Computed values

Within LDA, In<sub>2</sub>Al<sub>2</sub>N<sub>3</sub>Sb (Pm, monoclinic) is found to have a V/N of 16.2 Å3/atom. Within DD-r2SCANH, Cd3In2O6 (R3m) is found to have a calculated band-gap energy of 1.82 eV. Within r2SCAN+D3(BJ)-ATM, K<sub>2</sub>TiCl<sub>2</sub>I<sub>4</sub> (C2/m, monoclinic) (remark: without LO-TO splitting) is found to have a highest optical phonon frequency at Γ of 362 cm-1. When HfIr3 (Pm-3m) is measured, the volume is 15.23 Å³/atom (diffraction). Within MACE-MPA-0 (machine-learned potential), HfIr<sub>3</sub> (Pm-3m, cubic) is found to have a V/N of 15.7 Å3/atom. Within MACE-MPA-0 (machine-learned potential), RuNi<sub>2</sub>Ge<sub>3</sub> (P4/mmm, tetragonal) is found to have an E<sub>form</sub> of -0.10 eV per atom. Within rev-vdW-DF2, CdGa2SnAs4 (I-42m) is found to have a compression modulus of 53 GPa. wurtzite InP (P63mc) (+1.5% uniaxial strain along [1-100], other dimensions held) was studied in PBEsol, where its E(ε) − E(0) equals 1.783 meV/atom and its uniaxial stress σ (positive in tension) equals 1.653 GPa. Within PBEsol, barium orthostannate (Pbam, orthorhombic) is found to have a lowest optical-branch frequency at the BZ center (negative for an imaginary mode) of 65.06 cm-1, a ⟨ε<sub>∞</sub>⟩ of 4.447, a directionally averaged lattice thermal conductivity κ<sub>L</sub> at 300 K of 5.010 W m-1 K-1, an average lattice thermal conductivity of the isotopically pure crystal at 300 K of 5.029 W m-1 K-1 and a mean long-wavelength refractive index of 2.109.